First-principles data

## Al3Ni2Ti (P4/mmm, No. 123)
HSE06 results
density of states within about 0.2 eV of the Fermi level: 0.300 states/eV per atom

## AgIrCaBaN (Imma, No. 74), +0.5% biaxial strain in the (001) plane
PET-OMat-S (machine-learned potential) results
volume: 23.2 Å³/atom

## AgIn5 (P4/mmm)
GGA-PBEsol results
bulk modulus: 50 GPa

## MgPd5 (Cmmm), at 1.5 GPa
r²SCAN results
density of states within about 0.2 eV of the Fermi level: 0.953 states/eV per atom

## hexagonal ZrO (P-62m, No. 189)
MACE-MPA-0 (machine-learned potential) results
volume: 13.1 Å³/atom
experimental value: ZrO (Fm-3m): volume 12.33 Å³/atom (diffraction)

## SnLi2MgTe4 (I-4, No. 82)
GGA-PBEsol results
remark: without LO-TO splitting
highest zone-center phonon frequency: 331 cm-1

## AlCuNi2 (P4/mmm, No. 123)
HSE06 results
lowest optical phonon at the zone centre (negative if imaginary): 168.3 cm⁻¹

## Al2Mg2S3Te2 (P-3m1, No. 164), -1.6% biaxial strain in the (0001) plane
LDA results
calculated band gap: 2.13 eV